First-principles data

| Compound | Symmetry | System | Method | Remark | Result | lab value |
|---|---|---|---|---|---|---|
| MgZn2-type YRe₂ | - | - | GGA-PBE | - | density of states within about 0.4 eV of the Fermi level 0.757 states/eV per atom | - |
| MnP-type iridium monosilicide | - | at 7.5 GPa | r²SCAN | - | volume 13.7 Å³ per atom | IrSi (Pnma) at ambient pressure: volume = 13.99 Å³/atom (diffraction) |
| SiO₂ (silicon(IV) oxide) | Pna2₁, #33 | under biaxial strain of +3% in the (001) plane, other dimensions fixed | vdW-DF2 | - | mean electron mass 0.57 electron masses | SiO2 (amorphous): electron mass = 0.5 m_e (film, tunnelling effective mass, thermally grown thin oxide, Fowler-Nordheim tunnelling) |
| HfZrS₂Se₂ | - | ultrathin sheet, both in-plane lattice constants changed by -0.75% | GGA-PBEsol | - | ionization potential 5.81 eV | - |
| Li₃Ni₄NbO₈ | C2/m, #12 | - | r²SCAN | - | largest spin moment on one atom 1.650 μB | - |
| alpha-elemental magnesium | - | at 1.5 GPa | GGA-PBEsol | doubtful | mean Fermi velocity 9.167 10⁵ m/s | - |
| VNbO4 | Cmmm | -1.5% uniaxial strain along [100] | GGA-PBEsol | - | lattice constant a 6.469 Å; lattice constant b 6.648 Å; lattice constant c 2.979 Å; density 5.387 g/cm³; mean distance to the nearest neighbour 1.965 Å; shortest distance from O to its first shell of neighbours 1.953 Å | - |
| ZnO (zinc monoxide) | F-43m, #216 | - | RPBE+D4+SOC | - | computed band gap 0.74 eV | band gap = 3.27 eV (zinc blende) |
| GeSi₂O₆ | C222, #21 | -2.4% (001) biaxial strain | GGA-PBEsol | - | volume 14.4 Å³ per atom | - |
| ordered Ga₀.₅Al₀.₅N | P3m1, #156 | uniaxial ε_[1-100] = +2%, ε⊥ = 0 | HSE06@PBE | - | computed smallest direct gap 3.684 eV | - |
| Cd₃SSe₂ | R3, #146 | +2% (0001) biaxial strain | HSE06@PBE | - | computed smallest direct gap 1.482 eV | - |
| TaTiB₂ | R-3m, #166 | - | rSCAN | - | density of states within about 0.2 eV of the Fermi level 0.342 states/eV per atom; mean Fermi velocity 7.129 10⁵ m/s | - |
| Cu₄Al₃ | C2/m, #12 | - | r²SCAN | - | volume 12.8 Å³ per atom | - |
| ordered In₀.₅Sc₀.₅N | P-4m2, #115 | under biaxial strain of +1% in the (001) plane, other dimensions fixed | GW (G0W0 from PBE) | - | computed smallest direct gap 2.632 eV | - |
| NaCr₄O₈ | P1, #1 | - | r²SCAN | - | net moment 0.69 μB per atom | - |
| PdNiSi₄ | R-3m, #166 | - | MACE-MPA-0 (machine-learned potential) | doubtful: it relaxed to a cell whose proportions differ from the given one's by over 8%; without LO-TO splitting | top optical phonon 306 cm⁻¹ | - |